First-principles data

| Formula | Symmetry | System | lab value | Functional | Volume [Å³/atom] |
|---|---|---|---|---|---|
| Au₄Zr | Pnma | - | - | r2SCAN meta-GGA | 18.1 |
| Na4TiSe4 | P-421c | - | Na4TiSe4 (C2/c): volume 25.60 Å³/atom (diffraction) | HSEsol | 25.5 |
| CuFe₃Li₄O₈ | R3̄m | - | - | r2SCAN+U | 9.0 |
| AlHfNiPd | P4/nmm | - | - | r2SCAN meta-GGA | 15.0 |
| K3As7 | R3m | - | - | r2SCAN+rVV10 | 33.6 |
| O₃Rb₂Ti | Cmcm | - | - | r2SCAN+rVV10 | 17.1 |
| Ba₂O₆TlU | Fm3̄m | - | - | r2SCAN+U | 16.6 |
| O₁₃Pb₃Tc₂W₂ | P1 | - | - | r2SCAN+U | 14.7 |
| AsCa₄OSb | I4mm | - | - | r2SCAN meta-GGA | 24.3 |
| Cr₂O₆SbTl | R3̄ | - | - | r2SCAN+rVV10 | 15.5 |
| Al₁₆Ba₅S₂₉ | P1 | - | - | HSEsol | 23.1 |
| Cl₂INbTe | P2/c | - | - | r2SCAN+D4 | 31.6 |
| ZrPd3Si3 | Cmcm | - | volume 14.91 Å³/atom (295 K, diffraction) | r2SCAN meta-GGA | 15.1 |
| Pt3Sb | I4/mmm | - | - | r2SCAN meta-GGA | 16.8 |
| Tl3OI | R-3 | - | - | r2SCAN+rVV10 | 30.4 |
| Ce₃P₅Ti | P6₃/mcm | - | - | DFT (PBE) | 19.4 |
| CsSbSn | P6₃mc | - | - | optB86b-vdW | 40.9 |
| Cr₆NiPt | Pm3̄ | - | - | r2SCAN meta-GGA | 13.1 |
| KNaO | P4/nmm | - | - | r2SCAN+U | 16.2 |
| Ba₃S₄Zn | I4̄3m | - | - | r2SCAN meta-GGA | 26.7 |
| AcBa₃Fe₄O₁₂ | Im3̄m | - | - | r2SCAN+U | 12.5 |
| B₈LuTa₃ | P6/mmm | - | - | r2SCAN meta-GGA | 9.4 |
| Y2Te3 | Fddd | - | - | DFT (PBE) | 35.4 |
| AgNiZr₄ | I422 | - | - | r2SCAN meta-GGA | 19.8 |
| cryolite-type F₆Na₃Sc | - | - | volume 13.20 Å³/atom (diffraction) | r2SCAN meta-GGA | 12.9 |
| CsTc2As2 | I4/mmm | - | - | r2SCAN meta-GGA | 24.0 |
| AgCl₆CrCs₂ | P3̄m1 | - | - | r2SCAN+U | 29.4 |
| H₇KV₂ | Amm2 | - | - | r2SCAN meta-GGA | 10.6 |
| Au₄BaGe₄ | I4/m | no spin | - | r2SCAN meta-GGA | 23.0 |
| F₆Hg₃Se₂Ta | P3̄m1 | - | - | r2SCAN+rVV10 | 21.2 |
| KMnP | P4/nmm | - | volume 22.77 Å³/atom (diffraction) | r2SCAN+rVV10 | 22.3 |
| Al₂Be₃C₃ | P6₃mc | - | - | DFT (PBE) | 8.9 |